{"formula": "monoclinic GeSi2O6", "sg": "C2, No. 5", "xc": "HSE06", "computed largest eigenvalue gap in the neighborhood of the Fermi level [eV]": 6.692, "computed occupied-unoccupied gap [eV]": 6.692}
{"formula": "monoclinic InGa2AlO6", "sg": "Cm, No. 8", "case": "neutral oxygen-site vacancy (V_O) (next to 1 Ga and 2 In), 30-atom cell", "xc": "WC", "computed largest eigenvalue gap in the neighborhood of the Fermi level [eV]": 2.386, "computed occupied-unoccupied gap [eV]": 2.386}
{"formula": "Ag3AsS3", "sg": "R3c", "xc": "PBEsol", "computed largest eigenvalue gap in the neighborhood of the Fermi level [eV]": 0.820, "computed occupied-unoccupied gap [eV]": 0.820, "observed": "optical gap = 2.01 eV (with the transitions taken as indirect, at an unstated temperature, from a Tauc plot)"}
{"formula": "Mg2CdZnS4", "sg": "R3m", "case": "P substituting for S (next to 3 Mg and 1 Zn), 1 in 16", "xc": "HSE06", "computed largest eigenvalue gap in the neighborhood of the Fermi level [eV]": 2.040, "computed occupied-unoccupied gap [eV]": 0.000, "total magnetic moment per cell [Bohr magnetons]": 1, "maximum spin magnetic moment on a single atom [Bohr magnetons]": 0.329}
{"formula": "rhombohedral ScAlO3", "sg": "R32, No. 155", "xc": "PBE0", "computed largest eigenvalue gap in the neighborhood of the Fermi level [eV]": 7.133, "computed occupied-unoccupied gap [eV]": 7.133}
{"formula": "rhombohedral CsCaH3", "sg": "R-3m, No. 166", "case": "under -1% of biaxial strain in the (111) plane (on the ordered crystal's own axes)", "xc": "HSE06", "computed largest eigenvalue gap in the neighborhood of the Fermi level [eV]": 4.146, "computed occupied-unoccupied gap [eV]": 4.146}
{"formula": "cubic SnOS", "sg": "P213, No. 198", "case": "tantalum atom occupying a tin lattice site (Ta_Sn), 1 in 8", "xc": "PBE", "computed largest eigenvalue gap in the neighborhood of the Fermi level [eV]": 0.319, "computed occupied-unoccupied gap [eV]": 0.000}
{"formula": "zinc blende SiGe", "sg": "F-43m, No. 216", "case": "antimony atom occupying a silicon lattice site (Sb_Si), 1 in 27", "xc": "PBEsol", "computed largest eigenvalue gap in the neighborhood of the Fermi level [eV]": 0.476, "computed occupied-unoccupied gap [eV]": 0.000, "observed": "Si0.5Ge0.5 (alloy, amorphous): optical gap = 1.45 eV (film, hydrogenated a-Si,Ge:H, about 50 at.% Ge, glow discharge, Tauc plot)"}
{"formula": "trigonal In2AlP2As", "sg": "P3m1, No. 156", "xc": "HSE06", "computed largest eigenvalue gap in the neighborhood of the Fermi level [eV]": 1.274, "computed occupied-unoccupied gap [eV]": 1.274}
{"formula": "beta-Li3PO4", "case": "arsenic atom occupying a phosphorus lattice site (As_P), 1 in 4", "xc": "PBE", "computed largest eigenvalue gap in the neighborhood of the Fermi level [eV]": 4.905, "computed occupied-unoccupied gap [eV]": 4.905, "observed": "undoped Li3PO4 (γ, Pnma): band gap = 8.0 eV (single crystal)"}
{"formula": "t-HfO2", "case": "neutral native hafnium interstitial (Hf_i), 24-atom cell", "xc": "HSE06@PBE", "computed largest eigenvalue gap in the neighborhood of the Fermi level [eV]": 3.033, "computed occupied-unoccupied gap [eV]": 1.626, "observed": "undoped HfO2 (amorphous): band gap = 5.7 eV (electron energy loss spectroscopy)"}
{"formula": "trigonal Sn4S7Se", "sg": "P3m1, No. 156", "case": "arsenic atom occupying a sulfur lattice site (As_S) (site 7 of 7), 1 in 21", "xc": "PBE+D3(BJ)", "computed largest eigenvalue gap in the neighborhood of the Fermi level [eV]": 0.437, "computed occupied-unoccupied gap [eV]": 0.000}
{"formula": "monoclinic Ge3Si7", "sg": "Cm, No. 8", "case": "aluminum atom occupying a silicon lattice site (Al_Si) (site 6 of 7), 1 in 21", "xc": "r2SCAN", "remark": "doubtful: the k-points may have missed a band edge, or a crossing of bands", "computed largest eigenvalue gap in the neighborhood of the Fermi level [eV]": 0.763, "computed occupied-unoccupied gap [eV]": 0.000, "observed": "Si0.7Ge0.3 (alloy, amorphous): optical gap = 1.5 eV (film, hydrogenated (a-SiGe:H), Tauc plot)"}
{"formula": "orthorhombic GeSiO4", "sg": "Pmn21, No. 31", "case": "nitrogen atom occupying an oxygen lattice site (N_O) (next to 1 Ge and 2 Si), 6.25% N", "xc": "HSE06@PBE", "remark": "doubtful", "computed largest eigenvalue gap in the neighborhood of the Fermi level [eV]": 2.657}
{"formula": "tetragonal MnO2", "sg": "P42nm, No. 102", "xc": "PBE0", "computed largest eigenvalue gap in the neighborhood of the Fermi level [eV]": 2.844, "computed occupied-unoccupied gap [eV]": 2.844, "maximum spin magnetic moment on a single atom [Bohr magnetons]": 2.551, "observed": "MnO2 (rutile, P42/mnm): ordered moment = 2.34 μB (for Mn, neutron scattering); MnO2 (β): band gap = 0.26 eV (thermal gap from intrinsic conduction, intrinsic conductivity vs temperature)"}
{"formula": "orthorhombic In5AlAs4P2", "sg": "Pmm2, No. 25", "case": "tin atom occupying an indium lattice site (Sn_In) (site 2 of 3), 1 in 10", "xc": "r²SCAN+rVV10", "computed largest eigenvalue gap in the neighborhood of the Fermi level [eV]": 0.329, "computed occupied-unoccupied gap [eV]": 0.000}